Compound & Symmetry & System & lab value & Theory & Remark & Result \\
\hline
WMoSe2Te2 & P3m1 & at 4.5 GPa & - & DFT-LDA & - & atomic volume 20 Å3/atom \\
ZrPtS$_4$ & P2/m & -3% biaxial strain in the (100) plane & - & PBE+D3(BJ) & - & theoretical minimum direct energy gap 0.742 eV \\
Cr$_2$CoPb & Fm$\bar{3}$m & - & - & DFT (r2SCAN) & - & magnetization M 2.2 μ_B/atom \\
CuScO$_2$ (copper scandium oxide) & P$\bar{6}$m2 & at 7.5 GPa & CuScO2 (P63/mmc) at ambient pressure: volume 12.78 Å³/atom (200 K, diffraction) & rigid-ion Morse (force field) & - & atomic volume 11 Å3/atom \\
MgNi$_4$S$_6$ & R$\bar{3}$ & - & - & SCAN & - & electronic density of states near the Fermi level (within about 0.4 eV) 0.579 states/eV per atom \\
FeB-type TiSi & Pnma & -1.5% uniaxial strain along [010] & - & DFT (PBE) & without LO-TO splitting & maximum zone-center phonon frequency (no LO-TO splitting) 458 cm⁻¹ \\
Cu$_2$AuIn$_2$ & P3m1 & -2% biaxial strain in the (10-10) plane & - & DFT-LDA & - & electronic density of states near the Fermi level (within about 0.2 eV) 0.253 states/eV per atom \\
ordered Mg$_{0.5}$Zn$_{0.5}$O & P3m1 & -0.8% uniaxial strain along [0001] & - & DFT-LDA & - & atomic volume 11 Å3/atom \\
Ga7P4Sb3 & Cm & Cm order with 52% unlike pairs & - & DFT (PBEsol) & doubtful: it includes the strain energy of another functional's geometry & formation energy -0.2 eV atom⁻¹ \\
ordered Cd$_{0.5}$Zn$_{0.5}$S & Ima2 & -4.5% biaxial strain in the (100) plane & - & DFT (PBE) & - & atomic volume 22 Å3/atom \\
WMoSe4 & P-6m2 & +1.6% biaxial strain in the (0001) plane, other dimensions held & - & DFT-LDA & - & hole eff. mass (directional harmonic avg.) 0.815 m0; strain energy per atom 6.897 meV/atom; average in-plane normal stress (+ tensile, − compressive) 3.714 GPa \\
α′-Ag3In & Pm-3m & - & Ag3In (alloy, P63/mmc): Young's modulus 82.3 GPa (303 K, nanoindentation) & DFT (PBEsol) & - & electronic density of states near the Fermi level (within about 0.2 eV) 0.290 states/eV per atom; average electron speed at the Fermi level 12.65 10⁵ m/s; VRH shear modulus G 27.52 GPa; Hill-averaged Young's modulus 75.89 GPa; C$_{11}$ 121.4 GPa; C$_{12}$ 95.93 GPa \\
FePI & Pmn2$_1$ & - & - & GW (G0W0@PBE) & - & theoretical E$_g$ 0.7 eV \\
TiMoTe$_4$ & - & two-dimensional structure & - & DFT (PBE) & doubtful & work function 5.1 eV \\
C (carbon) & Fmmm & -1% uniaxial strain along [100] & unstrained C (Fmmm): volume 8.74 Å³/atom (diffraction) & GFN1-xTB (tight binding) & - & atomic volume 8 Å3/atom \\
Co$_3$PtNi$_4$Si$_4$ & Pm & +2.4% shear strain between [010] and [100] & - & SevenNet-0 (machine-learned potential) & - & strain energy per atom 1.333 meV/atom; shear stress 1.557 GPa \\
Pb$_2$ZrSnO$_6$ & Amm2 & - & - & hybrid DFT (HSE06) & - & theoretical minimum direct energy gap 3.655 eV \\
SnAs$_2$Se$_4$ & I$\bar{4}$m2 & - & - & DFT (PBEsol) & - & theoretical density 5.808 g/cm3; average nearest-neighbor distance 2.672 Å; unit-cell parameter a 5.522 Å; unit-cell parameter c 10.96 Å; mean bond length between the As site and its 6 nearest neighbours 2.727 Å \\
α-cobalt metal & P6$_3$/mmc & +1% uniaxial strain along [0001] & unstrained Co (P63/mmc): saturation moment per atom 1.715 μB (single crystal, Magnetic balance from -183 degC up) & DFT (PBE) & - & magnetization M 1.6 μ_B/atom \\
Ta$_3$N$_5$ (tritantalum pentanitride) & Imm2 & -3% biaxial strain in the (001) plane & unstrained Ta3N5 (Ti3O5 type, C2/m): density 10.04 g/cm³ (calculated from lattice constants, electron diffraction) & DFT (r2SCAN) & - & unit-cell parameter a 3.325 Å; lattice constant b 10.31 Å; unit-cell parameter c 5.134 Å; theoretical density 11.56 g/cm3; average nearest-neighbor distance 2.003 Å; shortest N–neighbor distance in the first coordination shell 1.971 Å \\
ordered Hf$_{0.5}$Zr$_{0.5}$O$_2$ & P$\bar{4}$m2 & +1.12% shear strain between [110] and [001] & - & PW91 & - & theoretical E$_g$ 4.3 eV \\
Pd$_4$GeGa & P$\bar{6}$m2 & - & - & MACE-MPA-0 (machine-learned potential) & - & lowest zone-center optical phonon frequency (negative if imaginary) 13.50 cm⁻¹ \\
body-centered cubic gold & - & - & Au (Fm-3m): volume 16.88 Å³/atom (293 K, diffraction) & PET-MAD-S 1.6 (machine-learned potential) & - & atomic volume 18 Å3/atom \\
Sn2N2S & Immm & - & - & WC & doubtful & electronic density of states near the Fermi level (within about 0.2 eV) 0.010 states/eV per atom \\